Simulation summary

PBEsol predicts that B2 TiAl (space group Pm-3m) has a volume of 16 Å³/atom.

PBEsol gives Hg8S5Se3 (space group P3m1) (+1.6% uniaxial strain along [0001]) a volume of 27 Å³/atom.

PBEsol predicts that ordered Hf0.75Zr0.25O2 (space group I-42m) has a volume of 11 Å³/atom.

MACE-MPA-0 (machine-learned potential) predicts that stibiocolumbite (SbNbO4) has a volume of 15 Å³/atom. Experimentally, it has a volume of 13.47 Å³/atom (diffraction).

PET-OMat-S (machine-learned potential) gives Cd2SnSe2Te (space group P3m1) (under an applied pressure of 3 GPa) a volume of 25 Å³/atom.

r2SCAN+rVV10 predicts that tetragonal PbTiO3 (space group P4mm) has a volume of 13 Å³/atom. In experiments on PbTiO3 (P4mm), the volume is 12.67 Å³/atom (158 K, diffraction).

PET-OMat-S (machine-learned potential) gives MgCd3Zn2S6 (space group P3m1) (ε_[1-100] = +0.75%, uniaxial) a volume of 24 Å³/atom.

r2SCAN predicts that SrSbP (space group P4/nmm) (+2.4% equibiaxial strain in (001)) has a volume of 30 Å³/atom.